Simulation summary

Formula  Symmetry  Case  Method  Remark  Average volume per atom [Å^3/atom]  measured
rocksalt TiC  Fm-3m  -0.75% biaxial strain in the (001) plane  PET-OMat-S (machine-learned potential)  -  10  unstrained TiC (Fm-3m): volume 10.13 Å³/atom (diffraction)
ordered Ba₀.₅Sr₀.₅WO₄  I-4  -  DFT (PBEsol)  -  16  -
ordered In₀.₅Al₀.₅Sb  P-4m2  +1.6% uniaxial strain along [001]  DFT (PBEsol)  -  32  -
ZrTaSi₂  Pmmn  -  DFT (PBE)  -  17  -
PdPtNi₂Si₄  Pm  -  r2SCAN meta-GGA  -  14  -
B₂NP  Amm2  at 1 GPa  r2SCAN+D4  -  12  -
ordered Li₃OCl₀.₅Br₀.₅  P4/mmm  +3.6% uniaxial strain along [001]  DFT-LDA  -  12  -
MnZrO₃  R3c  -2% biaxial strain in the (0001) plane  MACE-MPA-0 (machine-learned potential)  -  13  -
LiBiF₆  R-3  -  PET-OMat-S (machine-learned potential)  -  15  volume 13.55 Å³/atom (diffraction)
ordered Ta₀.₅Nb₀.₅C  P-6  -0.8% biaxial strain in the (0001) plane  DFT (PBEsol)  -  12  -
ordered Mg₀.₅Zn₀.₅O  Pmc2₁  -1% uniaxial strain along [100]  DFT (PBEsol)  -  12  -
monoclinic WO₃  P2₁/c  -  SevenNet-0 (machine-learned potential)  -  14  volume 13.24 Å³/atom (diffraction)
AlMn  P4/mmm  -  DFT (PBEsol)  not the ground state  12  -
Gd2Zn6Si3  P-62m  -  PBE+U  -  18  -
cubic perovskite SrZrO₃  -  -  PET-MAD-S 1.6 (machine-learned potential)  -  14  SrZrO3 (Pnma): volume 13.79 Å³/atom (diffraction)
CuAu-I ordered In₀.₅Ga₀.₅As  -  -0.8% biaxial strain in the (001) plane  DFT-LDA  -  25  -